Computed values

Crystal, Space group, System, experiment, Functional, Remark, Result
Mg4H2O5, P-3m1, "sheet, 2 layers", -, PBE+D3(BJ), doubtful, electron affinity 0.99 eV
aluminum trifluoride (AlF₃), Cmcm, "Sn-for-Al substitution (Sn_Al) (site 1 of 2), 1 of 6 replaced", undoped AlF3 (R-3c): band gap = 11.0 eV (approximate value), HSE06@PBE, doubtful, calculated widest gap near the Fermi level 4.347 eV
wurtzite SiGe, -, "As-for-Ge substitution (As_Ge), doped with 25% arsenic", -, r2SCAN meta-GGA, doubtful, net spin moment of the cell 0.106 μB; largest spin moment on one atom 0.020 μB
In₄Te₃S, -, freestanding sheet, -, GGA-PBE, doubtful, electron affinity 4.31 eV
VW₂N₃, R32, "neutral antisite W on the vanadium sublattice (W_V), 24 atoms per supercell, pure elements as reference", -, RPBE, doubtful: it includes the strain energy of another functional's geometry, defect formation energy 3.35 eV
rutile-type manganese difluoride, -, -, "ordered moment = 5.12 μB (for Mn, neutron powder diffraction)", GGA-PBEsol, -, largest spin moment on one atom 4.517 μB
Hf2CoAuSn2, R3m, -, -, GGA-PBEsol, -, lattice constant a 4.389 Å; lattice constant c 21.49 Å; density 11.81 g/cm³; mean distance to the nearest neighbour 2.593 Å; shortest distance between two atoms 2.474 Å
RbAuS (100) surface, Cmcm, slab thickness = 9.9 Å, -, GGA-PBEsol, -, surface energy 0.19 J/m2
PtZnO₂, P4/nmm, -, -, DFT-LDA, doubtful, mean electron mass 0.19 m_e
BeZnS₂ (112̄0) surface, R3m, slab thickness = 9.0 Å, -, PET-OMat-S (machine-learned potential), -, surface energy 0.38 J/m2
Ca4Al6O13, I-43m, "neutral Ca vacancy, 46-atom cell, from the pure elements", -, GGA-PBE, -, defect formation energy 9.61 eV
Lu₂Pd₂Pb, P4/mbm, "neutral Lu vacancy (V_Lu), 30 atoms per supercell, pure elements as reference", -, PET-OMat-S (machine-learned potential), -, defect formation energy 2.83 eV
tetragonal zirconium oxide sulfide (100) surface, P4/nmm, slab thickness = 9.0 Å, -, GGA-PBE, -, ionization energy 5.95 eV
Mn₃Sn (0001) surface, P6₃/mmc, slab thickness = 6.4 Å, -, GGA-PBEsol, -, mean distance to the nearest neighbour 2.532 Å; distance between the film's outermost nuclei 4.735 Å; shortest distance between two atoms 2.476 Å
Ga₆AlInP₈, Pm, -, -, GGA-PBE, -, mean distance from Al to its 4 nearest neighbours 2.375 Å; mean distance from In to its 4 nearest neighbours 2.519 Å
Si₂CGe, R3m, "Al-for-Si substitution (Al_Si) (3-fold site), with 7.14% aluminum and +0.5% equibiaxial strain parallel to (0001) in the ordered crystal's frame", -, GGA-PBE, -, lattice constant a 3.476 Å; lattice constant c 17.99 Å; mean distance from the doped site to its 3 nearest neighbours 2.189 Å; change in volume per atom 0.504 %
ellisite (Tl₃AsS₃), R3m, -, volume = 26.41 Å³/atom (diffraction), MACE-MPA-0 (machine-learned potential), -, volume 28.7 Å³/atom
BaSrHf₂O₆, P4/mmm, -, -, SevenNet-0 (machine-learned potential), -, highest zone-centre vibration of the computed cell 785.5 cm⁻¹
BaSnHf₂O₆, Amm2, -, -, MACE-MPA-0 (machine-learned potential), -, volume 14.8 Å³/atom
MoRe₃S₄Te₄, R3m, "Bi-for-Te substitution (Bi_Te) (next to 3 Re), 1 of 8 replaced", -, GGA-PBE, "doubtful: the average over energy may be far from the value at the Fermi level itself, and can even change the other way", density of states within about 0.4 eV of the Fermi level 0.291 states/eV per atom
SnGe2C3, Cc, "P substituting for C (site 2 of 3), 1 in 18", -, GGA-PBEsol, doubtful, substitution energy 1.09 eV
Hf₃S₅Se, R3, "freestanding sheet, 1L", -, PET-OMat-S+D3(BJ) (machine-learned potential), -, energy of formation -1.55 eV/atom
ZrTiS₄, P2₁2₁2, -, -, SevenNet-l3i5 (machine-learned potential), -, volume 21.0 Å³/atom
NbWSi₄ (100) surface, Cmmm, slab thickness = 4.6 Å, -, GGA-PBEsol, -, surface energy 2.28 J/m2
CoPt₂Ni (110) surface, Pmmm, slab thickness = 4.4 Å, -, GGA-PBE, -, density of states within about 0.2 eV of the Fermi level 1.569 states/eV per atom; spin polarisation near the Fermi level -58.50 %; largest spin moment on one atom 2.049 μB
CuGaSTe, R3m, "neutral Cu-on-Ga antisite, 28-atom cell", -, GGA-PBEsol, -, largest shift of a host atom 0.112 Å
Cd2Zn2SnGeO8, Pmm2, -, -, MACE-MPA-0 (machine-learned potential), -, shear modulus (Hill average) 47.54 GPa; Young's modulus (Hill average) 127.3 GPa; highest zone-centre vibration of the computed cell 669.3 cm⁻¹; energy of mixing from CdZnSnO4 and CdZnGeO4 in the Pmma structure 7.734 meV/atom; Poisson's ratio (Hill average) 0.339; longitudinal speed of sound in a polycrystal 5.587 km/s
cobalt monoaluminide (CoAl), Pmmn, "(100) surface plane, slab thickness = 6.7 Å", -, GGA-PBE, -, work function 4.43 eV
BaMoS₄ (001) surface, I4₁/a, slab thickness = 12.2 Å, -, r2SCAN meta-GGA, -, calculated band gap 1.48 eV
Al₆PAs₅, Pm, "Mg-for-Al substitution (Mg_Al) (site 5 of 6), 1 of 12 replaced", -, r2SCAN meta-GGA, -, lattice constant a 6.904 Å; lattice constant b 4.022 Å; lattice constant c 9.836 Å; mean distance from the doped site to its 4 nearest neighbours 2.539 Å; change in volume per atom 1.406 %
HfPt₂S₆, C2/m, "freestanding sheet, 2 ML", -, PET-MAD-S 1.6+D3(BJ) (machine-learned potential), -, cleavage energy 0.42 J/m2
BaSr₃Ca₂Mo₂O₁₂, P4̄m2, -, -, GGA-PBE, -, calculated band gap 2.05 eV